In experiments on GaCl3 (C2/m), the volume is 29.31 Å³/atom (diffraction). BEEF-vdW predicts that GaCl3 (C2/m) has a V/N of 33.0 Å³/atom.